First-principles data

With PBEsol, we obtain for 3C-BaRuO3 (remark: doubtful) a net spin moment of 0.22 Bohr magnetons per atom. In experiments on it, the saturation moment per atom is 0.16 μB (3C cubic perovskite).

Calculations on the Hf-Ni-Bi compound HfNiBi (space group F-43m) with sX-LDA yield a density of states within about 0.2 eV of the Fermi energy of 0.459 states/eV per atom and a mean carrier speed at the Fermi energy of 6.238 10⁵ m/s.

With AM05, we obtain for the indium gallium aluminum nitride In3GaAl2N6 (space group P3m1) (biaxial ε_∥ = +2.4%, (0001) plane) a strain-induced change in total energy of 13.38 meV/atom and an average of the two in-plane principal stresses (tension taken as positive) of 6.729 GPa.

With PBEsol, we obtain for LuInV2O8 (space group I-4) a ΔH_f of -2.53 eV atom⁻¹.